Task: estimate the HSEsol result for BaSbAs (#38) (external pressure of 3 GPa) (remark: doubtful).
Answer: density of states within about 0.2 eV of the Fermi level 0.234 states/eV per atom

Q: What does r²SCAN give for Na<sub>2</sub>Pd<sub>3</sub>O<sub>4</sub> (#71) (ε = +2% along [001], all other strain components zero)?
A: The lowest optical phonon at the zone centre (negative if imaginary) is 73.84 cm⁻¹.

Task: estimate the TM result for Cr3Si-type V<sub>3</sub>Ge (shear strain of +3.6% between the [001] and [110] directions).
Answer: density of states within about 0.2 eV of the Fermi level 1.433 states/eV per atom, energy relative to the unstrained cell 3.117 meV/atom and shear stress 1.980 GPa

Q: What does r²SCAN give for Mn3CoSn8 (P422)?
A: The density of states within about 0.4 eV of the Fermi level is 0.521 states/eV per atom, the spin polarisation near the Fermi level is -5.93 % and the largest spin moment on one atom is 4.005 μB.

Task: estimate the LDA result for NaAlSnTeSe<sub>3</sub> (#1).
Answer: volume 29 Å³ per atom

Task: estimate the rigid-ion Morse (force field) result for rock-salt zinc(II) oxide ([111] axis strained uniaxially by -1.5%).
Answer: energy relative to the unstrained cell 1.935 meV/atom and uniaxial stress, positive in tension -4.527 GPa

Task: estimate the SG4 result for NiAl<sub>3</sub> (nickel trialuminide) (#47).
Answer: density of states within about 0.2 eV of the Fermi level 0.416 states/eV per atom, Drude plasma energy (mean over directions) 7.786 eV and resistivity times mean free path, ρλ (mean over directions) 7.649 10⁻¹⁶ Ω m²

Q: What does HSE06+D3(BJ) give for Al1 Ga2 In1 Se3 Te1 (Cm)?
A: The volume is 26 Å³ per atom.

Task: estimate the HISS result for NbIrZn (#187).
Answer: lowest optical phonon at the zone centre (negative if imaginary) 43.83 cm⁻¹

Task: estimate the PBEsol result for LaGaSeS (Pm).
Answer: lowest optical phonon at the zone centre (negative if imaginary) 81.29 cm⁻¹, mean electronic relative permittivity 12.63 and long-wavelength refractive index (mean over directions) 3.554

Task: estimate the rVV10 result for YSBr (#59).
Answer: volume 29 Å³ per atom

Q: What does r2SCAN+D4 give for Rb<sub>4</sub>AuI<sub>3</sub> (#65) (external pressure of 2 GPa)?
A: The calculated band gap is 3.7 eV.

Q: What does PBEsol give for YRhTe (#216) (-0.8% (111) biaxial strain)?
A: The volume is 22 Å³ per atom.

Q: What does PBEsol give for RbPSe<sub>3</sub> (#71) (remark: doubtful)?
A: The mean electronic relative permittivity is 6.430 and the long-wavelength refractive index (mean over directions) is 2.536.

Q: What does PET-OMAD-S (machine-learned potential) give for SrCd<sub>2</sub>C<sub>3</sub>N<sub>6</sub> (#12)?
A: The transverse speed of sound in a polycrystal is 2.248 km/s and the elastic Debye temperature is 312.6 K.

Task: estimate the HSE06 result for NbVMn<sub>2</sub> (#65).
Answer: volume 13 Å³ per atom

Task: estimate the HSE06 result for ScCuRhSi2 (I-4m2).
Answer: lowest optical phonon at the zone centre (negative if imaginary) 125.8 cm⁻¹

Task: estimate the r²SCAN result for CsAgSnCl<sub>6</sub> (#149).
Answer: lattice constant a 6.840 Å, lattice constant c 7.695 Å, density 3.048 g/cm³, mean distance to the nearest neighbour 2.605 Å, shortest distance from Ag to its first shell of neighbours 2.754 Å and longest distance from Ag to its first shell of neighbours 2.754 Å

Q: What does rVV10 give for ordered Sn<sub>0.25</sub>Ge<sub>0.75</sub>S (#6)?
A: The calculated smallest direct gap is 1.300 eV.
In experiments on Sn0.25Ge0.75S (Pnma), the smallest direct gap is 1.43 eV (nanostructure, diffuse reflectance).

Q: What does PBEsol give for K2PdSe2 (Cmc21)?
A: The formation energy is -0.9 eV per atom.

Task: estimate the PBEsol result for chalcopyrite copper aluminum sulfide ((110) biaxial strain, ε<sub>∥</sub> = +3%, ε<sub>⊥</sub> = 0).
Answer: energy relative to the unstrained cell 20.12 meV/atom and mean in-plane stress, positive in tension 5.580 GPa

Q: What does HISS give for LaIrH<sub>6</sub> (#166) ((11-20) biaxial strain, ε<sub>∥</sub> = +2.4%, ε<sub>⊥</sub> = 0)?
A: The calculated band gap is 3.9 eV.

Q: What does MACE-MPA-0 (machine-learned potential) give for TaV<sub>2</sub>N<sub>3</sub> (#186) (remark: doubtful: it relaxed to a cell whose proportions differ from the given one's by over 8%)?
A: The formation energy is -0.9 eV per atom.

Q: What does r²SCAN give for PtPd<sub>3</sub> (#187)?
A: The density is 14.16 g/cm³, the mean distance to the nearest neighbour is 2.739 Å, the lattice constant a is 2.739 Å, the lattice constant c is 9.283 Å and the mean distance from the Pd site to its 12 nearest neighbours is 2.772 Å.